Formula  Symmetry  System  Theory  Cell volume per atom [A^3/atom]  experimental value
TaNbN2  P-6  -  DFT (PBE)  10.9  -
CaFeO6Si2  C2/c, monoclinic  spins ferromagnetic  DFT (PBEsol)  11.0  CaFeO6Si2 (C2/c): volume = 11.25 Å³/atom (diffraction)
ordered Ge1.5Si0.5C  P3m1, trigonal  -  DFT-LDA  14.5  -
cubic HfO2  Fm-3m  at 9 GPa  MS2  10.4  HfO2 (Fm-3m) at ambient pressure: volume = 11.15 Å³/atom (diffraction)
Ba2O6SnTi  P4/mmm, tetragonal  -1.5% biaxial strain in the (001) plane  rigid-ion Morse (force field)  13.2  -
Bi2CrMnO6  C2/c, monoclinic  -  PBE+U  12.7  -
Sn3SiSe8  C2/m  -  PET-MAD-S 1.6 (machine-learned potential)  25.4  -
O8SiSnZn4  C2/m, monoclinic  -  DFT (PBEsol)  10.7  -